DFT results

Compound & Case & Method & Volume [Å³ per atom] & experimental value \\
\hline
pyrite-type PdSe$_2$ & (010) biaxial strain, ε = +1.5% & r2SCAN+rVV10 & 20 & unstrained PdSe2 (Pbca): volume = 21.20 Å³/atom (diffraction) \\
fcc Cu & - & r2SCAN & 11 & volume = 11.81 Å³/atom (diffraction) \\